At the DFT-PBEsol level, AgGaO₂ (silver gallate) (space group Pna2₁) (biaxial ε_∥ = -1%, (100) plane) shows a volume of 13.4 Å³ per atom. When unstrained AgGaO2 (Pna21) is measured, the volume is 13.59 Å³/atom (293 K, diffraction).